Calculated properties

## InAg4Sn in C2/m, on the lattice of AuAg4Sn
PET-OMat-S (machine-learned potential) results
remark: without LO-TO splitting
highest zone-center phonon frequency: 189 cm⁻¹

## MgGaTlSe2Te2 in C2, monoclinic
r2SCAN meta-GGA results
volume: 31.0 Å³ per atom

## KNa2BiBr6 in R3, -0.8% biaxial strain in the (0001) plane
WC results
calculated band gap: 3.60 eV

## BaSb2Al2O7 in R32, rhombohedral, [11-20] axis strained uniaxially by -2.4%
DFT (PBEsol) results
lowest optical phonon at the zone centre (negative if imaginary): 43.54 cm⁻¹
mean electronic relative permittivity: 3.549
long-wavelength refractive index (mean over directions): 1.884

## BeZn2STeSe in C2, monoclinic
vdW-DF3-opt1 results
remark: doubtful: it includes the strain energy of another functional's geometry
energy of mixing from BeZn2SSe2 and BeZn2STe2 in the Imm2 structure: 8.388 meV/atom

## CaWSe4 in I41/a
PET-MAD-S 1.6 (machine-learned potential) results
elastic constant C44: 12.39 GPa
Poisson's ratio (Hill average): 0.336
longitudinal speed of sound in a polycrystal: 3.239 km/s
transverse speed of sound in a polycrystal: 1.612 km/s
elastic Debye temperature: 178.5 K

## PS in C2/c, at 4 GPa
PET-MAD-S 1.6+D3(BJ) (machine-learned potential) results
remark: without LO-TO splitting
highest zone-center phonon frequency: 469 cm⁻¹

## WReS3Te in P3m1, trigonal
HSE06+D3(BJ) results
remark: without LO-TO splitting
highest zone-center phonon frequency: 459 cm⁻¹

## ordered Ba0.5Sr0.5Ta2O6 in P2/m, monoclinic
r2SCAN+rVV10 results
mean electron effective mass: 1.00 electron masses

## fcc iridium in Fm-3m, cubic, [111] axis strained uniaxially by -1.5%
DFT (PBEsol) results
density of states within about 0.2 eV of the Fermi level: 0.902 states/eV per atom
mean Fermi velocity: 7.956 10⁵ m/s
Drude plasma energy (mean over directions): 10.77 eV
Drude plasma energy (in the basal plane): 10.79 eV
Drude plasma energy (along c): 10.73 eV
resistivity times mean free path, ρλ (mean over directions): 3.692 10⁻¹⁶ Ω m²
experiment: Ir (Fm-3m): product of resistivity and mean free path 3.8 10⁻¹⁶ Ω m² (film, 295 K, by Fuchs' model, Fuchs-Sondheimer fit of resistivity against thickness)

## ZrGaCd2 in I4/mmm, tetragonal, same cell size and shape as ZrGaTl2
r2SCAN meta-GGA results
mean distance to the nearest neighbour: 2.953 Å
mean distance from the Cd site to its 12 nearest neighbours: 3.161 Å

## ordered AgInSe1.5S0.5 in Pm, monoclinic, +2% axial strain along [010] at fixed cross-section
DFT (PBEsol) results
density of states within about 0.2 eV of the Fermi level: 0.056 states/eV per atom
energy relative to the unstrained cell: 2.610 meV/atom
uniaxial stress, positive in tension: 1.571 GPa